First-principles data

The neutral Sc vacancy (VSc) (site 3 of 3) in scandium sulfide Sc2S3 (R-3, no. 148) (30-atom cell) was studied in DFT (PBEsol) (remark: doubtful: the moment doesn't fit the electron count, so bands are partly filled on this k-mesh), where its calculated widest gap near the Fermi level equals 0.941 eV and its calculated gap between filled and empty levels equals 0.000 eV. As measured, undoped Sc2S3 (Fddd) has a band gap of 2.53 eV (powder, diffuse reflection spectroscopy).
Within HISS, a (0001) slab of intermetallic Ta2Nb5 (about 13 Å thick ({111} on the underlying cubic axes), with V for the outermost Ta) is found to have a calculated band gap of 0.0 eV.
Zn substituting for Al (ZnAl) (site 2 of 2) in scandium indium aluminum nitride Sc3In3Al2N8 (P3m1, no. 156) (1 in 4) was studied in r2SCAN+rVV10, where its net spin moment of the cell equals 1 μB and its largest spin moment on one atom equals 0.222 μB.
Hf6AlInP2 (Amm2) was studied in r2SCAN+SOC, where its density of states within about 0.4 eV of the Fermi level equals 0.605 states/eV per atom.
A neutral La vacancy (7-fold site) in La5Sn3Br (P63/mcm) (36-atom cell) was studied in mBEEF, where its density of states within about 0.4 eV of the Fermi level equals 0.724 states/eV per atom.
La substituting for Sr (LaSr) in barium strontium tin oxide BaSrSnO4 (Cmcm, no. 63) (1 in 6) was studied in vdW-DF-C09 (remark: doubtful: it includes the strain energy of another functional's geometry), where its substitution energy equals -0.2 eV.
The neutral Pd vacancy (VPd) in barium platinum palladium bromide Ba4PtPdBr2 (P2/m, no. 10) (32-atom cell, from the pure elements) was studied in DFT (PBEsol), where its formation energy equals 1.0 eV.
Within HISS, Br6 Ca1 Cs1 Sb1(11-20) (P312, no. 149) (7.3 Å film) is found to have a calculated smallest direct gap of 4.196 eV.
Cr5 Ge2 Mn3 Si2 W4 (Fmm2, no. 42) was studied in r2SCAN meta-GGA, where its magnetic moment equals 0.7 μB/atom.
Within r2SCAN+SOC, Pd substituting for Al in Pt3Al (Pm-3m) (1 in 8) is found to have a density of states within about 0.4 eV of the Fermi level of 0.716 states/eV per atom.
Within r2SCAN meta-GGA, Sn substituting for Li (SnLi) in α-Li2O (3.12% Sn) is found to have a calculated widest gap near the Fermi level of 2.026 eV and a calculated gap between filled and empty levels of 0.000 eV. Measurements on undoped Li2O (Fm-3m) find a band gap of 8.0 eV.
Mg substituting for Ir in D019 WIr3 (P63/mmc) (1 in 18) was studied in DFT-LDA (remark: doubtful: it includes the strain energy of another functional's geometry), where its substitution energy equals 0.9 eV.
Within DFT-LDA, a (0001)-oriented surface of silver telluride Ag3Te (P6_3/mmc, no. 194) (4.7 Å film) is found to have a calculated band gap of 0.0 eV.
The (100) surface of RbCuCl3 (I4/mmm) (13.6 Å film) was studied in MACE-MPA-0 (machine-learned potential), where its surface energy equals 0.1 J/m2.
Co substituting for Ir (Co(Ir)) in A15 V3Ir (1 in 8) was studied in r2SCAN meta-GGA, where its density of states within about 0.4 eV of the Fermi level equals 0.764 states/eV per atom.
Within HSE06 hybrid DFT, the indium aluminum gallium nitride In2Al3GaN6 (Pm, no. 6) is found to have a volume of 12 Å³/atom.